r²SCAN predicts that SiB$_{6}$ (R$\bar{3}$m) has a volume of 9 Å³ per atom. As measured, SiB6 (Pm-3m) has a volume of 10.06 Å³/atom (diffraction).
r2SCAN+rVV10 predicts that ThHfO$_{4}$ (P2/c) has a density of 9.77 g/cm³, an energy above competing phases of 51 meV/atom and a cohesive energy of 8.08 eV/atom.
r²SCAN gives the (001) surface of Pa$_{4}$N$_{5}$Te$_{3}$ (P4/nmm) a surface energy of 0.1 J/m².
r2SCAN+rVV10 predicts that Cd2In2Se5 (P21) has a bulk modulus of 34 GPa.
r²SCAN predicts that CsLi$_{2}$ScO$_{3}$ (Ama2) has a volume of 15 Å³ per atom.
r²SCAN gives VRh$_{4}$Zn$_{3}$ (Im$\bar{3}$m) a density of 10.26 g/cm³, a cohesive energy of 4.34 eV/atom and a states at Fermi level of 0.38 per eV per atom.
r²SCAN gives the (010) surface of V$_{2}$O$_{4}$(SeO$_{3}$) (P2$_{1}$2$_{1}$2$_{1}$) a surface energy of 0.2 J/m².
DD-RSH-CAM with spin-orbit coupling gives CdAl$_{4}$P$_{4}$Se (R3m) a computed band gap of 2.4 eV.
r2SCAN+rVV10 predicts that RaAg$_{2}$GeS$_{4}$ (Ama2) has a volume of 25 Å³ per atom.
r²SCAN gives CsBaBi$_{2}$Ta$_{3}$O$_{12}$ (R$\bar{3}$m) a shear modulus of 32 GPa and a Young's modulus of 79 GPa.
r²SCAN predicts that Zn5Ga16Sn3SbAs23 (P1) has a volume of 24 Å³ per atom.
r²SCAN predicts that Pd$_{6}$AuAl (P4/mmm) has a bulk modulus of 178 GPa.
r²SCAN gives Ca$_{15}$MgIn$_{31}$AlO$_{64}$ (R3m) a volume of 14 Å³ per atom.
r²SCAN gives the (10$\bar{2}$) surface of beta-SO$_{3}$ a surface energy of 0.0 J/m².
r²SCAN gives the (113) surface of IrPt$_{8}$Zn$_{2}$Al (P4/mmm) (remark: on (113), O next to Al, H to Pt) a barrier to splitting adsorbed H2O in r2SCAN of 0.53 eV and a transition-state energy for splitting H2O in r2SCAN of -0.03 eV.
r²SCAN gives Y6Sc13Pt45 (R3m) a density of 15.40 g/cm³, an energy above competing phases of 51 meV/atom, a cohesive energy of 6.31 eV/atom and a states at Fermi level of 0.42 per eV per atom.